First-principles data

- Sc₂Ir₂O₇ (Fd3̄m, #227), vanadium substituting for iridium, 1 in 8: r2SCAN lattice constant a 9.833 Å, mean distance from the doped site to its 6 nearest neighbours 1.879 Å, change in volume per atom -0.605 %
- Ti2AlN (P63/mmc), Mg substituting for Al, 1 in 8: r2SCAN substitution energy 1.2 eV
- LuLaO₂ (R3̄m, #166), (112̄0) facet, 10.1 Å film: r²SCAN+D4 surface energy 1.6 J/m²
- Cu₂CdO₄ (I4₁/a, #88), nitrogen substituting for oxygen, 1 in 16: r²SCAN+D3(BJ)-ATM net spin moment of the cell 1 μB, largest spin moment on one atom 0.651 μB
- LaInAl (P31m), neutral In-on-Al antisite (next to 6 In and 3 La), 27-atom cell, from the pure elements: r²SCAN+SOC (remark: doubtful: it includes the strain energy of another functional's geometry) defect formation energy -0.1 eV
- LaY₂IrO₇ (Cmcm, #63): HSE06 largest spin moment on one atom 1.072 μB
- CoAu₂Zn₅ (I4/mmm, #139), (100) facet, 9.8 Å film: HSEsol density of states within about 0.2 eV of the Fermi level 0.247 states/eV per atom
- Cd₃Zn₂S₄Te (Imm2, #44), neutral zinc vacancy (next to 2 S and 2 Te), 30-atom cell, from the pure elements: r²SCAN+D4 defect formation energy 2.5 eV
- CsCl-type PdIn, beryllium substituting for palladium, 1 in 16: r2SCAN lattice constant a 3.264 Å, mean distance from the doped site to its 8 nearest neighbours 2.823 Å, change in volume per atom -0.303 %
- MnIrPt2 (P4/mmm), Ag substituting for Ir, 1 in 8: PBEsol lattice constant a 3.826 Å, lattice constant c 3.888 Å, mean distance from the doped site to its 12 nearest neighbours 2.753 Å, change in volume per atom 0.668 %
- KTlTe₂ (I4/mcm, #140), tin substituting for thallium, 1 in 8: r²SCAN+rVV10 (remark: doubtful) substitution energy -0.3 eV
- YHBrI, neutral Y vacancy in a sheet, 36-atom cell: HSE06 (remark: doubtful) ionization potential 6.3 eV
- NbMnRuIr (F4̄3m, #216), neutral iridium-on-manganese antisite, 32-atom cell, from the pure elements: HSE06 (remark: doubtful: it includes the strain energy of another functional's geometry) defect formation energy 2.2 eV
- CsKSc₂Te₄ (C2/m, #12): PBEsol energy of formation -1.2 eV per atom
- Y₅CuGa₄ (P4/mmm, #123), (101) facet, 13.7 Å film: LDA work function 3.8 eV
- MnSbSe₂Br (Pnma, #62): HSE06 (remark: not the ground state) lattice constant a 10.16 Å, lattice constant b 3.970 Å, lattice constant c 13.11 Å, density 5.205 g/cm³, mean distance to the nearest neighbour 2.629 Å, shortest distance between two atoms 2.588 Å [experiment: a = 10.005, b = 3.972, c = 12.871 Å (diffraction, on the paper's own axes)]
- monoclinic InVO₄ (C2/m, #12): DD-RSH-CAM theoretical widest gap near the Fermi level 6.461 eV, theoretical gap between filled and empty levels 6.461 eV
- BaO₈Cl₂ (Fddd, #70), phosphorus substituting for oxygen (2-fold site), 1 in 32: r²SCAN+D4 net spin moment of the cell 1 μB, largest spin moment on one atom 0.366 μB
- MgNi₄O₈ (R3̄m, #166), selenium substituting for oxygen (3-fold site), 1 in 16: PBEsol (remark: not the ground state) substitution energy 1.3 eV
- Pd₃In (Pmmn, #59), zinc substituting for indium, 1 in 8: PET-MAD-S 1.6 (machine-learned potential) substitution energy 0.6 eV
- BaSiO3 (P212121): SCAN+rVV10 theoretical band gap 5.2 eV
- chalcopyrite CuAlS₂ (I4̄2d, #122), germanium substituting for copper, 1 in 10: BEEF-vdW theoretical widest gap near the Fermi level 1.546 eV, theoretical gap between filled and empty levels 0.071 eV [experiment: undoped CuAlS2 (chalcopyrite, I-42d): band gap = 3.6 eV]
- PtAu₅Sn₆Sb₆ (P1, #1), middle pair: PET-OMat-S (machine-learned potential) (remark: doubtful: the cells may differ in a second way, such as a distortion that only some of them made, so their differences needn't come from the stated change) interaction energy of the pair (negative for attraction) 0.012 eV
- Mo6IrCu (Pm-3), Ag substituting for Cu, 1 in 4: SevenNet-0 (machine-learned potential) substitution energy 0.7 eV
- BaHfSn₂O₇ (C2, #5): DD-RSH-CAM theoretical band gap 5.4 eV
- SrLaAg₂Ge₂ (P3̄m1, #164), neutral lanthanum self-interstitial, 24-atom cell, from the pure elements: PET-OMat-S (machine-learned potential) defect formation energy 1.2 eV
- Sr₂CoOsO₆ (I4/m, #87), (100) facet, 8.2 Å film: HSE06 work function 4.9 eV
- Ti₂FePtSb₂ (I4̄2d, #122), (110) facet, 6.4 Å film: HSE06 theoretical band gap 0.7 eV
- wolframite NiWO₄, iron substituting for nickel, 1 in 4: vdW-DF net spin moment of the cell 10 μB, largest spin moment on one atom 3.724 μB
- LiNbO₂ (P6₃/mmc, #194), lead substituting for niobium, 1 in 8: r2SCAN (remark: doubtful: the moment doesn't fit the electron count, so bands are partly filled on this k-mesh) net spin moment of the cell 0.875 μB, largest spin moment on one atom 0.101 μB
- Ga₄SeS₃ (C2/m, #12), lead substituting for gallium (site 4 of 4), 1 in 24: MACE-MPA-0+D3(BJ) (machine-learned potential) substitution energy 1.5 eV
- Ca₂AuGa (P4/mmm, #123): mBEEF density of states within about 0.2 eV of the Fermi level 0.531 states/eV per atom